## Ca₆O₈Zr (space group Fm3̄m, cubic), start: r²SCAN
GW (G0W0@r2SCAN) results
calculated band gap E_g: 6.76 eV

## Ni₂SbTe₂ (space group P6₃/mmc, hexagonal)
r2SCAN+rVV10 results
spin polarization P of the electric current (P < 0 for minority spin): 0.0 %
root mean square Fermi velocity: 4.99 10⁵ m/s
smallest principal value of the plasma frequency tensor: 2.67 eV
resistivity × mean free path (ρλ): 19.3 10⁻¹⁶ Ω m²
ρλ figure of merit along the optimum axis: 15.7 10⁻¹⁶ Ω m²
highest ρλ among the transport axes: 35.5 10⁻¹⁶ Ω m²

## AuH₂KS₂ (space group C2, monoclinic)
r2SCAN+rVV10 results
modulus of elasticity in shear: 5 GPa
Young's modulus: 14 GPa

## Nb₃Ru₄Sc (space group R3̄m, rhombohedral)
r²SCAN results
maximum atomic magnetic moment μ_max: 0.17 Bohr magnetons
spontaneous magnetization: 0.04 T
abs((N_↑ − N_↓)/(N_↑ + N_↓)) at E_F: 47 %
energy change from FM to the most stable non-FM ordering: 1 meV per magnetic atom

## Al₄Ga₅Rb₃ (space group I4̄m2, tetragonal)
r²SCAN results
crystallographic density D_x: 3.90 g cm⁻³
formation energy ΔE_cp relative to the most competing phases: -10 meV per atom
cohesive energy: 2.72 eV/atom

## CaGa₂O₂Se₂ (space group P3̄m1, trigonal)
HSE results
calculated min. direct gap: 3.43 eV

## LaPaPd₂Si₆ (space group P4mm, tetragonal)
r²SCAN results
atomic volume: 17.8 A^3/atom

## Ca₂Pd₃ (space group Immm, orthorhombic)
r²SCAN results
crystallographic density D_x: 6.33 g cm⁻³
formation energy ΔE_cp relative to the most competing phases: 7 meV per atom
cohesive energy: 3.98 eV/atom
density of states at the Fermi level: 0.31 per eV per atom

## hexagonal GST-124
r2SCAN with spin-orbit coupling results
signed inversion gap at the r2SCAN level (positive if normal, negative if inverted): 0.08 eV

## La2GeMoO8 (space group I-4)
r²SCAN results
atomic volume: 13.7 A^3/atom

## HfRb₃S₂Sb (space group Cm, monoclinic)
HSE results
calculated band gap E_g: 0.73 eV

## BaGeLi₂S₄ (space group I4̄2m, tetragonal)
r2SCAN+rVV10 results
crystallographic density D_x: 3.28 g cm⁻³
cohesive energy: 4.19 eV/atom
measured: density 3.303 g/cm³ (tetragonal, X-ray density)

## Li2Hg2GeTe5 (space group C2)
DD-r2SCANH with spin-orbit coupling results
calculated band gap E_g: 1.27 eV

## V3Rh (space group Pm-3n)
r²SCAN results
crystallographic density D_x: 7.94 g cm⁻³
cohesive energy: 5.23 eV/atom
density of states at the Fermi level: 0.50 per eV per atom

## La₂O₇Sc₂Sr (space group I4/mmm, tetragonal)
HSE results
calculated band gap E_g: 4.95 eV

## ZnAs₂ (zinc diarsenide) (space group I4₁22, tetragonal)
r2SCAN+rVV10 results
ΔE_f: -0.13 eV/atom
measured: ZnAs2 (P21/c): formation enthalpy -73.61 kJ/mol (emf of a molten-salt cell)